Compound, Space group, System, observed, Theory, Remark, Result
hexagonal LuAuGe, P6_3mc, -, -, PBE, doubtful, electronic density of states near the Fermi level (within about 0.2 eV) 0.153 states/eV per atom
trigonal TlGaPAs (11-20), P3m1, 10.2 Å thick layer, -, PBE, -, calculated minimum direct energy gap 0.655 eV
tetragonal NbTaMo2, I4/mmm, biaxially strained by -3% in the (001) plane, -, PBEsol, -, electronic density of states near the Fermi level (within about 0.4 eV) 0.625 states/eV per atom
hexagonal Ti4TeS3, P-6m2, -, -, PET-MAD-S 1.6 (machine-learned potential), -, formation energy -1.35 eV/atom
alpha-GeTe (11-20), R3m, 8.4 Å thick layer, "GeTe (R3m): electron affinity = 4.2 eV (2e+20 carriers per cm³, from Al-Al2O3-GeTe junction, tunnelling)", LDA, -, CBM depth below vacuum 4.42 eV
monoclinic TaNbMo2As8, Cm, -, -, PET-OMAD-S (machine-learned potential), -, formation energy -0.44 eV/atom
tetragonal WMoGeSi3, P4mm, "gallium substitutional on germanium, 1 in every 4 substituted", -, PBE, -, lattice parameter along the a axis 3.247 angstrom; cell length c 8.013 angstrom; mean distance between the dopant and its 10 nearest neighbours 2.688 angstrom; relative variation of the volume per atom 0.018 %
orthorhombic KFeCl3 (001), Pnma, 7.1 Å thick layer, -, PBEsol, -, CBM depth below vacuum 3.89 eV
tetragonal KZnBi, P4/nmm, "neutral zinc-on-bismuth antisite defect, 24-site supercell, all Δμ = 0 relative to the elemental phases", -, r2SCAN, doubtful, formation energy 1.49 eV
InGaN2, P3m1, "neutral N interstitial, 36-atom cell, from the pure elements", -, MACE-MPA-0 (machine-learned potential), -, formation energy 2.36 eV
InGa3P3Sb, P1, -, -, r2SCAN, -, lattice parameter along the a axis 4.044 angstrom; lattice constant b 7.031 angstrom; cell length c 7.020 angstrom; calculated density 4.750 g cm⁻³; avg. NN distance rNN 2.410 angstrom; mean separation ⟨d⟩ between antimony and its 4 closest neighbors 2.609 angstrom
GaAlNP, Pm, "Ge substituting for N (next to 3 Al and 1 Ga), 1 in 8", -, PBEsol, -, electronic density of states near the Fermi level (within about 0.4 eV) 0.127 states/eV per atom
tetragonal LaNiBN (001), P4/nmm, 14.9 Å thick layer, -, PBE, -, electronic density of states near the Fermi level (within about 0.2 eV) 0.549 states/eV per atom
rock-salt BaSe, Fm-3m, -, band gap = 3.6 eV, HSE06@PBE, -, calculated band gap 2.74 eV
Ta2O5, Cmmm, "(010) surface, 19.7 Å film", Ta2O5 (phase not stated): electron affinity = 3.3 eV, BLYP, -, CBM depth below vacuum 4.26 eV
CsCdBr3, P63/mmc, -, "formation enthalpy = -743 kJ/mol (powder, 298.1 K, solution calorimetry)", PBE, -, formation energy -1.37 eV/atom
orthorhombic SrBiO2I (100), Cmcm, 11.7 Å thick layer, -, r2SCAN, -, surface energy per unit area 0.87 J m⁻²
hexagonal Ge3Si3N8, P-6, "carbon substitutional on nitrogen (next to 3 Si), 1 in every 16 substituted", -, PBEsol, -, lattice parameter along the a axis 7.929 angstrom; cell length c 3.002 angstrom; mean distance between the dopant and its 3 nearest neighbours 1.826 angstrom; relative variation of the volume per atom 1.504 %
monoclinic InGaPAs, Cm, -, -, PBE+D3, doubtful: the gap is so narrow that the bands may be crossed or inverted, calculated minimum direct energy gap 0.062 eV
Pt2Si, I4/mmm, "(100) surface, 3.9 Å film", -, PBEsol, -, avg. NN distance rNN 2.410 angstrom; film thickness measured between the outermost atomic centers 1.949 angstrom; minimum distance between any two atoms 2.410 angstrom
rhombohedral TiTaC2, R-3m, "vanadium substitutional on tantalum, 1 in every 8 substituted", -, r2SCAN, -, electronic density of states near the Fermi level (within about 0.4 eV) 0.295 states/eV per atom
orthorhombic Al2BN3, Cmc2_1, -, -, PBE, -, lattice parameter along the a axis 8.899 angstrom; lattice constant b 5.116 angstrom; cell length c 4.680 angstrom; calculated density 3.329 g cm⁻³; avg. NN distance rNN 1.702 angstrom; minimum distance between any two atoms 1.600 angstrom
SrF2, Pnma, "O substituting for F (3-fold site), 1 in 16", -, AM05, -, M_tot per cell 1 μB; maximum spin magnetic moment on a single atom 0.856 μB
NiPd, R-3m, -, -, PBE, -, V/N 13.3 Å^3/atom
2H-WS2, P6_3/mmc, "neutral sulfur-on-tungsten antisite defect, calculated in a cell of 24 atoms", "WS2 (P63/mmc): band gap = 1.3 eV (single crystal, p-type)", HSE06, doubtful, calculated width of the largest electronic gap close to EF 0.631 eV
tetragonal In2AsN, P4/mmm, -, -, vdW-DF-C09, doubtful, electronic density of states near the Fermi level (within about 0.4 eV) 0.391 states/eV per atom
monoclinic Zr5Al2C3, C2/m, "boron substitutional on carbon (site 2 of 2), 1 in every 9 substituted", -, PBEsol, -, electronic density of states near the Fermi level (within about 0.4 eV) 0.400 states/eV per atom
rhombohedral AgAl3, R-3m, -, -, PBEsol, -, electronic density of states near the Fermi level (within about 0.2 eV) 0.354 states/eV per atom
trigonal Hg2SSe (11-20), P3m1, 8.5 Å thick layer, -, PBEsol, -, surface energy per unit area 0.17 J m⁻²
trigonal Ti3Nb3Al2C4, P3m1, "nitrogen substitutional on carbon (site 2 of 4), dopant: N, 8.33%", -, PBEsol, -, lattice parameter along the a axis 3.065 angstrom; cell length c 18.69 angstrom; mean distance between the dopant and its 6 nearest neighbours 2.151 angstrom; relative variation of the volume per atom -0.506 %
orthorhombic LiCaCu4, Cmmm, "zirconium substitutional on calcium, +0.5% biaxial strain in the (100) plane ({11-20} of the parent hexagonal lattice), 25% Zr doping", -, r2SCAN, -, electronic density of states near the Fermi level (within about 0.4 eV) 0.464 states/eV per atom
trigonal TaMoN2, P-3m1, "neutral molybdenum vacancy, calculated in a cell of 36 atoms", -, BLYP, -, electronic density of states near the Fermi level (within about 0.4 eV) 0.338 states/eV per atom